DFT results

L12 TaCo3, [111] axis strained uniaxially by +1.5% by rMS-RPBEl -> volume 11.8 Å^3/atom; vs experiment: unstrained TaCo3 (Pm-3m): volume = 12.36 Å³/atom (diffraction)
SnF4 (space group C2/c, No. 15) by HSE06+D3 -> volume 11.8 Å^3/atom; vs experiment: SnF4 (I4/mmm): volume = 13.01 Å³/atom (diffraction)
YFeGa (space group P4/nmm), +1% biaxial strain in the (110) plane by r²SCAN -> volume 19.1 Å^3/atom
InGaAl3P5 (space group R3m), +2.4% biaxial strain in the (0001) plane by SCAN -> volume 22.1 Å^3/atom